DFT results

VMnB8 [P2/m, #10] | r²SCAN | formation energy per atom -0.29 eV/atom
ScHSe [P-6m2] | derived from diffusion Monte Carlo on cohesion (with LDA's fixed nodes, against r2SCAN) | decrease in cohesive energy E_coh with diffusion Monte Carlo (DMC) 0.08 eV/atom
Eu2CrTaO6 [P2_1/c, #14] | GGA-PBE | magnetic moment per atom 1.10 μB per atom
CrSbSe3 [Pnma] | r2SCAN+rVV10 | volume per atom 23.5 A^3/atom
USi [Imma, #74], nonmagnetic calculation | r²SCAN | formation energy per atom -0.37 eV/atom; vs observed: USi (I4/mmm): formation enthalpy -86.39 kJ/mol (298 K, high-temperature oxidative drop calorimetry)
LaAgTe2 [P-3m1, #164] | r²SCAN | formation energy per atom -1.15 eV/atom
CuSbF8 [Cmme, #67] | GGA-PBE | magnetic moment per atom 0.00 μB per atom
Cs4Cd2Br3Cl5 [Pm, #6] | r²SCAN | volume per atom 39.0 A^3/atom
YNi3BeB [P6/mmm, #191] | r²SCAN | magnetic moment per atom 0.00 μB per atom
RbNa3PbO3 [P2_1, #4] | r²SCAN | density ρ 3.99 g/cm^3 | ΔE vs. competing phases 51 meV atom⁻¹ | E_coh 3.26 eV/atom
U3Ni3Sb4 [I-43d, #220] | GGA-PBE | maximum local magnetic moment 1.90 μB | saturation magnetization 0.34 T | absolute value of the spin polarization at E_F 100 % | energetic preference for ferromagnetism over the lowest-lying alternative ordering 23 meV per magnetic atom
Ta2V3B4 [Immm, #71] | r²SCAN | modulus of rigidity (G) 208 GPa | E-modulus 499 GPa
jacobsite (MnFe2O4), transition: Curie | r2SCAN+U fit to orders, Monte Carlo | Curie point from a fit to magnetic orderings 538 K; vs observed: Curie temperature 300 °C (polycrystal)
ordered Cs0.5Rb0.5Cl [P4/mmm, #123] | r²SCAN | optical permittivity ε_opt 2.69
BeMnO2 [Pna2_1, #33] | r2SCAN+U | formation energy per atom -2.46 eV/atom
Au2AsS2 [P-1, #2] | HSE | theoretical direct gap E_g^dir 1.69 eV
La3MnAs3O [R3m, #160] | r²SCAN | density ρ 5.98 g/cm^3 | E_coh 5.20 eV/atom
Pb3Bi [Pm-3m, #221] | r²SCAN | formation energy per atom 0.03 eV/atom
RbIrF6 [R-3, #148] | r²SCAN (remark: the magnetic order is undecided) | magnetic moment per atom 0.00 μB per atom
HfZrO2F4 [C2, #5], nonmagnetic calculation | r²SCAN | modulus of rigidity (G) 31 GPa | E-modulus 85 GPa
Sr2MgIr3 [P6_3/mmc, #194] | r²SCAN | magnetic moment per atom 0.00 μB per atom
CsLaS2 [R-3m, #166] | r2SCAN+rVV10 | modulus of rigidity (G) 23 GPa | E-modulus 58 GPa
RhAl3 [P6_3/mmc, #194] | r²SCAN | volume per atom 15.2 A^3/atom
CsAuC2 [P4/mmm, #123] | r2SCAN+rVV10 | volume per atom 28.7 A^3/atom